Simulation summary

| Formula | Symmetry | Case | Theory | Remark | Volume [Å³ per atom] | lab value |
|---|---|---|---|---|---|---|
| NiCo3GeSi3 | R3 | - | PET-OMat-S (machine-learned potential) | - | 11.4 | - |
| Sn2Fe5HfGe2 | Cm | +2% (100) biaxial strain | GGA-PBE | - | 16.7 | - |
| GaInP2 | P3m1 | - | r²SCAN | - | 23.0 | - |
| ZrTi3O8 | P2/m | - | GGA-PBE | - | 11.3 | - |
| Si | - | - | revPBE | - | 20.6 | volume 20.02 Å³/atom (diffraction) |
| IrCu | P-6m2 | - | GGA-PBE | - | 13.6 | - |
| NbHfN2 | C2/m | - | r²SCAN | - | 11.2 | - |
| Zr4Hf2C3N3 | Cm | - | MACE-MPA-0 (machine-learned potential) | - | 12.4 | - |
| CuLaOS | P4/nmm | uniaxially strained by +3% along [110] | GGA-PBEsol | - | 16.4 | unstrained CuLaOS (P4/nmm): volume 17.00 Å³/atom (diffraction) |
| Pt2Co3Mn3 | P4mm | - | GGA-PBE | not the ground state | 13.4 | - |
| GaAlNP | Cm | +0.8% biaxial strain in the (001) plane | GGA-PBEsol | - | 15.2 | - |
| In3Cu5 | P-6m2 | - | GGA-PBE | - | 16.7 | - |
| SnPbTe2 | Pmma | -0.5% (001) biaxial strain | PET-OMat-S (machine-learned potential) | - | 34.6 | - |
| SiO2 | P6222 | +2.4% (0001) biaxial strain | non-SCC DFTB (tight binding) | - | 13.2 | unstrained SiO2 (P6222): volume 13.23 Å³/atom (diffraction) |
| La2ScYO6 | P-3m1 | - | SevenNet-0 (machine-learned potential) | - | 16.5 | - |
| Ti2ZrN3 | P-3m1 | uniaxially strained by +1.5% along [0001] | PET-OMAD-S (machine-learned potential) | - | 10.2 | - |
| GaAlCu2Co2As2 | Pm | +1.2% (100) biaxial strain | PET-OMat-S (machine-learned potential) | - | 14.2 | - |
| SnMgGe2O4 | Cm | - | LDA | - | 13.1 | - |
| MoWS2Se2 | Pm | - | PBE+D3(BJ) | - | 18.6 | - |
| Ru5Ta4Ti | P4/mmm | - | vdW-DF2 | - | 16.7 | - |
| BaFCl | F-43m | - | PET-OMat-S (machine-learned potential) | - | 28.1 | BaFCl (P4/nmm): volume 23.25 Å³/atom (diffraction) |
| HfCa3CAs2 | P-6m2 | - | GGA-PBE | - | 24.3 | - |
| SnOS | P213 | - | LDA | - | 15.3 | - |
| thortveitite-type V2Mn2O7 | - | +1% (100) biaxial strain | r²SCAN | - | 12.5 | unstrained V2Mn2O7 (C2/m): volume 12.85 Å³/atom (diffraction) |
| Zr3HfS8 | C2/m | - | r²SCAN | - | 20.3 | - |
| TiCoNi2Al2 | P3m1 | +3% biaxial strain in the (0001) plane | GGA-PBE | - | 13.0 | - |
| CsCl-type TlCl | - | - | GGA-PBE | - | 29.5 | volume 29.68 Å³/atom (diffraction) |
| rhombohedral V2O3 | - | +0.75% (0001) biaxial strain | SevenNet-0 (machine-learned potential) | doubtful: it relaxed to a cell whose proportions differ from the given one's by over 8% | 10.8 | unstrained V2O3 (R-3c): volume 9.88 Å³/atom (diffraction) |
| hexagonal Y2O3 | P-3m1 | - | PET-OMat-S+D3(BJ) (machine-learned potential) | - | 13.5 | Y2O3 (Ia-3): volume 14.81 Å³/atom (diffraction) |
| Pd4Se | P-421c | +1% (001) biaxial strain | GGA-PBEsol | - | 15.5 | - |
| Al2WTi | Pmmm | - | EAM (force field) | - | 17.4 | - |
| InGaN2 | Cm | +1% uniaxial strain along [010] | PET-OMat-S (machine-learned potential) | - | 13.9 | - |